We ran SevenNet-l3i5 (machine-learned potential) on B2 AlRu (Pm-3m) and found that its bulk modulus B is 208 GPa. When AlRu (Pm-3m) is measured, the bulk modulus is 208 GPa.

When L12 Pd3Au is calculated with revPBE, the bulk modulus B is 142 GPa.

We ran PET-MAD-S 1.6 (machine-learned potential) on W3GeO8 (Pmmm) and found that its bulk modulus B is 267 GPa.

When Al2Nb3Ti3C4 (P-3m1) is calculated with SevenNet-l3i5 (machine-learned potential), the bulk modulus B is 177 GPa.

When Be2LiSiGe (P4/nmm) is calculated with PET-OMAD-S (machine-learned potential), the bulk modulus B is 74 GPa.

When TiFe2SrO6 (P4/mmm) is calculated with CHGNet 0.3.0 (machine-learned potential), the bulk modulus B is 183 GPa.

When Cs2HgSe (Fm-3m) is calculated with PBE+D3(BJ), the bulk modulus B is 15 GPa.

When ordered Mg0.4Zn0.6O (R3m) is calculated with SevenNet-0 (machine-learned potential), the bulk modulus B is 123 GPa.

When Li3As (Fm-3m) is calculated with LDA, the bulk modulus B is 47 GPa.

When In2S3 (R-3c) is calculated with GGA-PBE, the bulk modulus B is 70 GPa. Experiment gives In2S3 (I41/amd) a bulk modulus of 57 GPa (powder, 300 K, synchrotron X-ray diffraction in a diamond anvil cell).

When ordered Hf0.5Zr0.5S2 (P3m1) is calculated with r2SCAN+D3(BJ), the bulk modulus B is 39 GPa.

When ordered Sn0.375Si0.625 (Pmm2) is calculated with GGA-PBEsol, the bulk modulus B is 67 GPa.

When zincblende ZnS (F-43m) is calculated with PET-OMat-S (machine-learned potential), the bulk modulus B is 69 GPa. Experimentally, ZnS (F-43m) has a bulk modulus of 77 GPa (zincblende, low-temperature limit).

We ran GGA-PBEsol on NbW (Cmmm) (cell parameters taken from TaNb) and found that its bulk modulus B is 187 GPa.

When Tl5CuSe8 (P-42m) is calculated with PET-MAD-S 1.6 (machine-learned potential), the bulk modulus B is 29 GPa.

We ran GGA-PBEsol on GaFe3N (Pm-3m) (remark: doubtful: a missing or small moment may come from starting with too little spin, or none) and found that its bulk modulus B is 277 GPa.

We ran GGA-PBEsol on Ge3N4 (I-43d) (remark: doubtful) and found that its bulk modulus B is 189 GPa. In the lab, Ge3N4 (γ, spinel, Fd-3m) shows a bulk modulus of 295 GPa (equation of state).

We ran LDA on cubic CoGe and found that its bulk modulus B is 194 GPa.

When hexagonal BN is calculated with GFN1-xTB (tight binding), the bulk modulus B is 127 GPa. When BN (P63/mmc) is measured, the bulk modulus is 36.5 GPa (hexagonal).

We ran MACE-MPA-0 (machine-learned potential) on NbHf3O8 (P2/m) and found that its bulk modulus B is 210 GPa.

We ran LDA on Ga3PAs2 (I-4m2) and found that its bulk modulus B is 80 GPa.

We ran PET-OMat-S (machine-learned potential) on Ni2CoPtSi8 (P4mm) and found that its bulk modulus B is 147 GPa.

We ran GGA-PBEsol on ordered Mg0.75Zn0.25O (Cmmm) and found that its bulk modulus B is 167 GPa.

We ran BLYP on ordered CsBr0.5I0.5 (P4/mmm) and found that its bulk modulus B is 10 GPa.